Q: What does GLLB-SC give for AlSiGeTaO8 (space group I-4m2) (biaxially strained by -0.5% in the (001) plane)?
A: The directionally averaged hole effective mass (harmonic mean) is 1.696 mₑ.

Task: estimate the GGA-PBE result for TaNb2CN2 (space group Immm) (remark: doubtful: it includes the strain energy of another functional's geometry).
Answer: E_form -1.0 eV/atom

Task: estimate the PET-MAD-S 1.6 (machine-learned potential) result for Al5P3As2 (space group R3m).
Answer: E_form -0.7 eV/atom

Task: estimate the GGA-PBE result for intermetallic Ru4Ir (space group Cm).
Answer: DOS within ~0.2 eV of EF 0.785 states/eV per atom

Task: estimate the PET-OMat-S (machine-learned potential) result for Pb6S5Se (space group C2/m).
Answer: Hill shear modulus 25.40 GPa, Young's modulus (Voigt–Reuss–Hill average) 64.99 GPa, polycrystalline Poisson's ratio ν (Hill average) 0.279, longitudinal wave velocity of the polycrystalline aggregate 3.339 km s⁻¹, S-wave velocity of the polycrystalline material 1.847 km s⁻¹ and Debye temperature (elastic) 202.9 K

Q: What does PET-MAD-S 1.6 (machine-learned potential) give for Hf3Mo3C2N4 (space group P3m1)?
A: The Hill shear modulus is 160.9 GPa, the Young's modulus (Voigt–Reuss–Hill average) is 401.1 GPa, the elastic stiffness constant C11 is 421.6 GPa, the elastic stiffness constant C12 is 122.7 GPa, the elastic stiffness constant C13 is 193.1 GPa and the elastic stiffness constant C33 is 561.3 GPa.

Q: What does GGA-PBE give for the indium gallium aluminum phosphide In2GaAlP4 (space group Cm)?
A: The directionally averaged hole effective mass (harmonic mean) is 0.237 mₑ.

Task: estimate the GGA-PBEsol result for TiMoCN (space group Cm).
Answer: volume 11 Å^3/atom

Task: estimate the BLYP+SOC result for intermetallic CdIn2 (space group Fm-3m).
Answer: DOS within ~0.2 eV of EF 0.459 states/eV per atom

Experimentally, unstrained BN (P63/mmc) has a volume of 9.04 Å³/atom (diffraction).
Q: What does DFT-LDA give for h-BN (uniaxial strain ε = -2.4% along [11-20])?
A: The volume is 8 Å^3/atom.

Task: estimate the r²SCAN result for a sheet of hafnium zirconium tin selenide HfZrSn2Se8.
Answer: ionisation energy 6.2 eV

Task: estimate the MACE-MPA-0 (machine-learned potential) result for intermetallic LaSn2 (space group Cmce).
Answer: minimum optical phonon frequency ω_min at the Γ point (imaginary modes negative) -33.38 cm⁻¹

Q: What does GGA-PBEsol give for Ag3AsO3 (space group R3c) (biaxially strained by -1% in the (0001) plane)?
A: The volume is 14 Å^3/atom.

Q: What does rev-vdW-DF2 give for AlBN2 (space group Amm2) (P = 3 GPa)?
A: The calculated lowest direct band-gap energy E_dir is 3.263 eV.

Experimentally, GeSe (Pnma) has a volume of 22.91 Å³/atom (diffraction).
Task: estimate the DFT-LDA result for rock salt GeSe (space group Fm-3m).
Answer: volume 21 Å^3/atom

Task: estimate the rigid-ion Morse (force field) result for GeSi3O8 (space group C2).
Answer: volume 14 Å^3/atom

Q: What does PBE+D3(BJ) give for Ga2SeS (space group P63mc) (uniaxial strain ε = -2% along [1-100])?
A: The lattice constant a is 3.629 angstrom, the lattice constant c is 15.74 angstrom, the density is 4.575 g/cm^3, the mean nearest-neighbour distance is 2.393 angstrom, the shortest center-to-vertex distance in the Ga coordination polyhedron is 2.351 angstrom and the maximum first-shell Ga–neighbour separation r_max is 2.445 angstrom.

Q: What does GGA-PBE give for L10 PtZn?
A: The elastic stiffness constant C33 is 211.1 GPa and the elastic stiffness constant C44 is 77.38 GPa.

Q: What does EAM (force field) give for intermetallic TiAgCu2 (space group Fm-3m) (remark: without LO-TO splitting)?
A: The highest optical phonon frequency at Γ is 237 cm⁻¹.

Task: estimate the GGA-PBE result for the bismuth antimonide Bi3Sb (space group Cm) (uniaxial strain ε = +0.75% along [100]).
Answer: calculated band gap 0.0 eV

Q: What does PBE+D3(BJ) give for AlB3N4 (space group Pmm2)?
A: The lattice constant a is 2.640 angstrom, the b-axis lattice constant is 6.383 angstrom, the lattice constant c is 4.706 angstrom, the density is 2.417 g/cm^3, the mean nearest-neighbour distance is 1.500 angstrom and the shortest center-to-vertex distance in the B coordination polyhedron is 1.367 angstrom.

Task: estimate the GGA-PBE result for ZnSiO3 (space group R32) (+3.6% [0001] uniaxial strain, lateral dimensions fixed).
Answer: mean nearest-neighbour distance 1.871 angstrom, shortest center-to-vertex distance in the Si coordination polyhedron 1.818 angstrom and maximum first-shell Si–neighbour separation r_max 1.889 angstrom

Q: What does PET-OMat-S (machine-learned potential) give for intermetallic PdFe2Co (space group P-6m2)?
A: The E_form is 0.1 eV/atom.

Task: estimate the HSE03 result for NaMnO2 (space group P-1).
Answer: calculated band gap 3.7 eV

Q: What does PET-OMAD-S (machine-learned potential) give for Hg3Zn2Se2Te3 (space group R3m) (uniaxial strain ε = -1.2% along [11-20])?
A: The strain-induced change in total energy is 0.634 meV atom⁻¹ and the stress along the uniaxial loading direction (positive for tension) is -0.532 GPa.

When RhTe2 (Pa-3) is measured, the volume is 22.27 Å³/atom (diffraction).
Task: estimate the RPBE result for 1T-RhTe2.
Answer: volume 26 Å^3/atom

Q: What does PET-OMat-S (machine-learned potential) give for GaSc4N5 (space group R3m)?
A: The E_form is -1.4 eV/atom.

Q: What does EAM (force field) give for Ni3Pd (space group P-6m2)?
A: The elastic stiffness constant C44 is 42.28 GPa, the polycrystalline Poisson's ratio ν (Hill average) is 0.327, the longitudinal wave velocity of the polycrystalline aggregate is 4.712 km s⁻¹, the S-wave velocity of the polycrystalline material is 2.387 km s⁻¹ and the Debye temperature (elastic) is 346.6 K.

Task: estimate the GGA-PBEsol result for B8 BaO (-2.4% [1-100] uniaxial strain, lateral dimensions fixed).
Answer: strain-induced change in total energy 4.633 meV atom⁻¹ and stress along the uniaxial loading direction (positive for tension) -2.894 GPa

Q: What does DFT-LDA give for Ga2SeTe2 (space group R-3m)?
A: The E_form is -0.2 eV/atom.

Q: What does PBE+D3(BJ) give for MoReS2Te2 (space group P3m1)?
A: The calculated band gap is 0.0 eV.

Q: What does PBE+D3 give for Sb2Se2Te (space group R-3m) (biaxially strained by +2% in the (0001) plane)?
A: The minimum optical phonon frequency ω_min at the Γ point (imaginary modes negative) is 56.78 cm⁻¹.